Simulation summary

Formula	Space group	Case	Method	Volume [Å³/atom]	lab value
orthorhombic WSTe	#39	-	rev-vdW-DF2	21.6	-
monoclinic Bi2Sb2STe5	#10	biaxial ε∥ = +1.5%, (001) plane	HSE06+D3	32.3	-
orthorhombic LaMoN3	#40	-	rSCAN	16.2	-
tetragonal ZrSeS	#115	uniaxially strained by +1% along [100]	N12	24.0	-
tetragonal MgLiP	#129	-	DFT-HSE06	15.8	-
tetragonal KV2S2O	#123	biaxial ε∥ = +1.6%, (001) plane	DFT-HSE06	18.8	-
orthorhombic InGa4P4Sb	#44	biaxial ε∥ = -1%, (001) plane	DFT-HSE06	22.5	-
rhombohedral Ti3Nb4N7	#166	under an applied pressure of 3 GPa	PET-OMat-S (machine-learned potential)	10.3	-
tetragonal PtAl4Sn	#123	-	PET-OMat-S (machine-learned potential)	20.2	-
Hf2MoSiC4	P3m1	P3m1 order with 30% unlike pairs	DFT-PBEsol	13.5	-
Ti4PtNiAl6	Imm2	-0.5% biaxial strain in the (001) plane	DFT-r2SCAN	15.0	-
trigonal ordered Ga0.5Al0.5As	#156	-	GFN1-xTB (tight binding)	22.8	-
MoCoGe	Pnma	-	DFT-r2SCAN	13.2	-
orthorhombic Zr3CdC	#63	-	DFT-r2SCAN	19.0	-
trigonal Ga6NSb5	#156	-	PET-OMat-S (machine-learned potential)	27.1	-
monoclinic Y2Mn2Ga2B	#12	-	DFT-HSE06	16.7	-
face-centered cubic nickel	-	uniaxially strained by +0.75% along [111]	TPSS	10.5	unstrained Ni (Fm-3m): volume = 10.94 Å³/atom (293 K, diffraction)
L21 MnRu2Sb	-	-	r²SCAN-L	15.1	-
cubic RbKZnTe	#216	-	DFT-HSE06	38.3	-
tetragonal RuRh2Al3	#123	-	PET-OMat-S (machine-learned potential)	13.5	-
monoclinic CH6N4O4	#14	under an applied pressure of 2 GPa	r²SCAN+D4	8.0	CH6N4O4 (P21/c) at ambient pressure: volume = 9.09 Å³/atom (296 K, diffraction)
cubic TiV2Mn	#225	-	HISS	12.7	-
orthorhombic Ni6FeCo5	#71	-	MACE-MPA-0 (machine-learned potential)	11.2	-
tetragonal TiPdSi	#129	-	DFT-r2SCAN	15.0	-
trigonal NaAg2TlSe2	#164	-	DFT (LDA)	22.2	-
tetragonal Pt5Ni4Cu	#123	-	EAM (force field)	12.6	-
rhombohedral ordered Hg0.6Zn0.4S	#160	biaxial ε∥ = +2%, (11-20) plane	DFT-HSE06	24.0	-
rhombohedral Sc4RhAu2Ga	#166	under an applied pressure of 6 GPa	DFT-r2SCAN	17.8	-
rhombohedral K2Li2SrP2	#166	-	DFT-r2SCAN	29.7	-
trigonal Pb5CdSeTe5	#156	biaxial ε∥ = -0.8%, (0001) plane	DFT-r2SCAN	32.5	-
ScRuZn5	P4/mmm	+2.4% biaxial strain in the (001) plane	DFT-PBEsol	16.5	-
fcc Ar	Fm-3m	at 4 GPa	r²SCAN+D3(BJ)	26.0	-